Simulation summary

crystal & space group & theory & result & observed \\
\hline
Mg3Se2S & Immm & HSE & calculated least direct gap 2.92 eV; calculated band gap with spin-orbit coupling 2.84 eV & - \\
Al6 C6 Ca2 Sr1 & No. 164 & HSE & calculated least direct gap 1.97 eV & - \\
Mg3 O5 Zn2 & No. 12 & HSE & calculated least direct gap 4.83 eV & - \\
As2 Hg1 O6 & No. 162 & HSE & calculated least direct gap 3.48 eV; calculated band gap with spin-orbit coupling 2.55 eV & - \\
ZnBeSiO4 & I-4 & HSE & calculated least direct gap 6.42 eV & - \\
Ta2O5 & I41/amd & HSE & calculated least direct gap 4.31 eV & Ta2O5 (Amm2): band gap 4.0 eV (powder, diffuse reflectance) \\
Cd1 In2 N4 Sn1 & No. 82 & HSE & calculated least direct gap 0.48 eV; calculated band gap with spin-orbit coupling 0.48 eV & - \\
Ag2 Ge1 S3 & No. 9 & HSE & calculated least direct gap 1.57 eV; calculated band gap with spin-orbit coupling 1.56 eV; density 4.71 g/cm³; energy above competing phases -4 meV/atom & Ag2 Ge1 S3 (Cmc21): smallest direct gap 2.13 eV (powder, UV-vis diffuse reflectance), band gap 1.98 eV (optical absorption edge); Ag2 Ge1 S3 (orthorhombic, Cmc21): density 4.828 g/cm³ (calculated from lattice parameters, X-ray) \\